Calculated properties

Pd-Al compound Pd4Al (space group No. 87) by EAM (force field) → mean atomic volume 15.1 Å^3/atom
Mn3Si2Te6 (space group No. 163), at 6 gigapascals by PBEsol (remark: not the ground state) → magnetization M 0.81 μ_B/atom
Mn-Ni compound MnNi6 (space group No. 166) by MACE-MPA-0 (machine-learned potential) → Hill shear modulus 83.09 GPa, Hill-averaged Young's modulus 216.4 GPa, elastic stiffness coefficient c11 310.4 GPa, elastic stiffness coefficient c12 120.4 GPa, elastic stiffness coefficient c13 105.4 GPa, elastic stiffness coefficient c33 358.2 GPa
Sr4PBr5 (space group No. 12) by PET-MAD-S 1.6 (machine-learned potential) → Hill shear modulus 12.17 GPa, Hill-averaged Young's modulus 30.20 GPa, Poisson's ratio (Hill) 0.241, isotropic aggregate VP 3.136 km/s, transverse sound velocity vt of the polycrystalline aggregate 1.832 km/s, elastic-constant Debye temperature TD 183.6 K
WSi2C3 (space group P3m1), at 6 GPa by r2SCAN → lattice constant a 3.063 Å, lattice parameter c 16.03 Å, mass per unit volume 7.040 g/cc, average nearest-neighbor distance 1.897 Å, mean W-site bond distance (CN = 4) 2.036 Å
TaW2S2Se4 (space group No. 156), at 1 gigapascals by HSE06+D3(BJ) → computed E_gap 0.00 eV
Heusler TiCo2Al by RPA@PBEsol (remark: doubtful: it includes the strain energy of another functional's geometry) → formation energy from the elements -0.55 eV/atom [observed: formation enthalpy -220 kJ/mol (powder, 298 K, high-temperature direct synthesis calorimetry)]
KBiSeTe (space group No. 160) by LAK → effective mass of electrons 0.20 m_0
Zn2Cd2S2SeTe (space group No. 39) by r2SCAN (remark: doubtful) → orientationally averaged effective hole mass (harmonic average) 0.480 m_0
SnGeSe4 (space group P-42c) by PBEsol (remark: without LO-TO splitting) → ω_max(Γ) 305 cm-1
calcium ruthenium platinum oxide (Ca2RuPtO6) (space group No. 12) by r2SCAN → highest spin magnetic moment among all atomic sites 1.509 Bohr magnetons
In7N2PAs4 (space group Imm2), at 1.5 GPa by r2SCAN → mean atomic volume 23.3 Å^3/atom
Rb2K2AgAuP2 (space group No. 6), biaxial ε∥ = -1.5%, (010) plane by HSE06 → computed E_gap 1.69 eV
aluminum telluride (AlTe) (space group No. 225), in the unit cell of InTe by PBEsol → computed E_gap 0.00 eV
scheelite-type ZrSiO4, at 4 gigapascals by HSE06 → computed E_gap 6.12 eV [observed: ZrSiO4 (body-centred tetragonal, I41/amd) at ambient pressure: band gap 6.5 eV (approximate)]
ZrTeSe4 (space group No. 12), biaxial ε∥ = +3%, (100) plane by r2SCAN+rVV10 → effective mass of electrons 0.13 m_0